Simulation summary

HfPdCu (P4/mmm)
functional: WC
volume: 15.5 Å³/atom

RbMnO₄ (Pnma, orthorhombic), (001) face, 7.6 Å thick film
functional: optPBE-vdW
remark: doubtful: it includes the strain energy of another functional's geometry
surface energy: 0.23 J/m2

La₄Ti₃O₁₂ (R-3, rhombohedral), Sc_Ti defect (site 2 of 2), site fraction 1/6
functional: DFT (PBEsol)
theoretical widest gap near the Fermi level: 2.898 eV
theoretical gap between filled and empty levels: 0.000 eV
experimental value: undoped La4Ti3O12 (R-3): band gap = 3.95 eV (powder, diffuse reflectance onset)

γ-Si₃N₄ (Fd-3m, cubic), Nb_Si defect (6-fold site), x_Nb = 4.17%
functional: r2SCAN meta-GGA
net spin moment of the cell: 1 μB
largest spin moment on one atom: 0.522 μB

Sc₂FeZnB (C2/m, monoclinic)
functional: SevenNet-l3i5 (machine-learned potential)
volume: 16.2 Å³/atom

CmO₂ (Fm-3m, cubic), In_Cm defect, site fraction 1/8
functional: LDA+U
net spin moment of the cell: 41 μB
largest spin moment on one atom: 6.125 μB

TeP₂O₆ClF (P3, trigonal)
functional: DFT-LDA
hole mass (harmonic mean over directions): 2.664 m_e

Ag₃Cu₂Al₃ (P3m1, trigonal), V_Al⁰ defect (next to 6 Ag and 6 Al), calculated in a cell of 32 atoms
functional: r2SCAN meta-GGA
density of states within about 0.4 eV of the Fermi level: 0.287 states/eV per atom